Computed values

compound  symmetry  system  functional  remark  result  expt.
CsCuC2  P4/mmm, tetragonal  -  LDA  doubtful  hole mass (harmonic mean over directions) 0.673 m_e  -
ZrRuBr6  P31m  on the lattice of ZrRuI6  HSE06  -  calculated smallest direct gap 2.894 eV  -
NiCuAs2  P-3m1, trigonal  -  PBEsol  -  elastic constant C13 81.68 GPa; elastic constant C33 217.2 GPa; elastic constant C44 41.63 GPa; Poisson's ratio (Hill average) 0.360; longitudinal speed of sound in a polycrystal 4.876 km/s; transverse speed of sound in a polycrystal 2.279 km/s  -
platinum digermanide  Pnnm, orthorhombic  +3.6% uniaxial strain along [001], other dimensions held  r²SCAN+SOC  -  density of states within about 0.2 eV of the Fermi level 0.414 states/eV per atom  -
BaFeRhP2  I-4m2, tetragonal  +1% uniaxial strain along [001]  r2SCAN  -  density of states within about 0.2 eV of the Fermi level 0.366 states/eV per atom  -
Hf2SnSb3  P-4m2, tetragonal  -  mBEEF  -  density of states within about 0.2 eV of the Fermi level 0.322 states/eV per atom  -
Ta3Se  Pm-3n, cubic  -  LDA  -  density of states within about 0.4 eV of the Fermi level 0.511 states/eV per atom  -
RbPtO6I  P312, trigonal  +1.6% biaxial strain in the (11-20) plane  r2SCAN  without LO-TO splitting  highest zone-center phonon frequency 661 cm-1  -
Hg2Mg3S2Te3  Imm2, orthorhombic  -  BEEF-vdW  -  mean electron effective mass 0.09 m_e  -
CoRu2Cu  P4/mmm, tetragonal  -  PBEsol  -  volume 12.1 Å³/atom  -
Ba3NiO4  R-3c, rhombohedral  -  RS-DDH  -  net magnetic moment 0.25 μB/atom  -
MoPt2  I4/mmm, tetragonal  -  PBEsol  -  volume 15.2 Å³/atom  MoPt2 (Immm): volume = 15.06 Å³/atom (diffraction)
HfS2  R-3m  -  PET-OMat-S+D3(BJ) (machine-learned potential)  without LO-TO splitting  highest zone-center phonon frequency 332 cm-1  HfS2 (1T, P-3m1): highest zone-centre phonon = 337.4 cm⁻¹ (single crystal, 300 K, Raman scattering)
TiTa2Si2  P4/mbm, tetragonal  -  SOGGA11  -  density of states within about 0.2 eV of the Fermi level 0.295 states/eV per atom  -
YTlSSe  P-6m2, hexagonal  -  HSE06  -  elastic constant C13 26.09 GPa; elastic constant C33 79.53 GPa; elastic constant C44 21.06 GPa; Poisson's ratio (Hill average) 0.269; longitudinal speed of sound in a polycrystal 3.545 km/s; transverse speed of sound in a polycrystal 1.994 km/s  -
MoNi  Pmma  on the lattice of MoPt  MACE-MPA-0 (machine-learned potential)  without LO-TO splitting  highest zone-center phonon frequency 141 cm-1  -